| Compound | Space group | Case | Theory | Volume per atom [A^3/atom] | expt. |
|---|---|---|---|---|---|
| Cu₂Sn₃Pb | Pn3̄m | - | PET-OMat-S (machine-learned potential) | 23 | - |
| ZrSnSe₂Te₂ | P3̄m1 | - | r2SCAN+D3(BJ) | 29 | - |
| Si | Cmcm | - | rev-vdW-DF2 | 16 | Si (Fd-3m): volume 20.02 Å³/atom (298 K, diffraction) |
| AgAu₂Fe₄ | Cmmm | - | PET-OMat-S (machine-learned potential) | 15 | - |
| C4H6I2N2Zn | Cmcm | at 2 GPa | rVV10 | 15 | C4H6I2N2Zn (Cmcm) at ambient pressure: volume 17.37 Å³/atom (220 K, diffraction) |
| AgCuIn₂Se₂Te₂ | C2 | - | PET-OMAD-S+D3(BJ) (machine-learned potential) | 27 | - |
| β-tin selenide | Cmcm | - | r2SCAN+rVV10 | 26 | SnSe (Fm-3m): volume 27.27 Å³/atom (diffraction) |
| La2YO2 | I4/mmm | - | DFT-PBEsol | 28 | - |
| gamma-silicon nitride | Fd3̄m | (111) plane strained biaxially by +3% | revTPSS | 9 | unstrained Si3N4 (P63/m): volume 10.39 Å³/atom (150 K, diffraction) |
| TiAuAl | P6₃/mmc | (101̄0) plane strained biaxially by -1.5% | hybrid DFT (HSE06) | 16 | - |
| Al₄Zr₂C₅ | R3̄m | +1% [11̄00] uniaxial strain | DFT (r2SCAN) | 12 | unstrained Al4Zr2C5 (R3m): volume 11.86 Å³/atom (diffraction) |
| Co₂Ag | I4/mmm | - | vdW-DF-cx | 13 | - |
| GeSb₂Se₂Te₂ | R3̄m | - | rSCAN | 27 | - |
| Ta4WC4 | I4/m | - | MACE-MPA-0 (machine-learned potential) | 12 | - |
| CaSiCl₆ | Fm3̄m | - | PET-MAD-S 1.6 (machine-learned potential) | 30 | - |
| Ni₈Al | I4/mmm | - | EAM (force field) | 11 | - |